Computed values

MgZn2-type ScOs2 by HSEsol → net magnetization 0.1 Bohr magnetons per atom
KYbW2O8 [C2/c] by PBE+D3 → net magnetization 0.1 Bohr magnetons per atom
GdPd3 [Pm-3m, no. 221] by vdW-DF2 → net magnetization 1.8 Bohr magnetons per atom; vs experiment: saturation moment per atom 1.75 μB (cubic AuCu3 type, 1.8 K, isothermal magnetisation)
Pd2MnSn [Fm-3m, no. 225] by MS2 → net magnetization 1.1 Bohr magnetons per atom; vs experiment: saturation moment per atom 1.05 μB
YIG (Y3Fe5O12) by vdW-DF2 → net magnetization 0.2 Bohr magnetons per atom; vs experiment: saturation moment per atom 0.25 μB (garnet, single crystal, 5.5 K, vibrating sample magnetometry)
EuMnO3 [Pnma, no. 62] by AM05 → net magnetization 0.6 Bohr magnetons per atom
CsCl-type YRh by vdW-DF3-opt2 → net magnetization 0.0 Bohr magnetons per atom
BaMn2P2 [I4/mmm] by PBE+D3 → net magnetization 0.6 Bohr magnetons per atom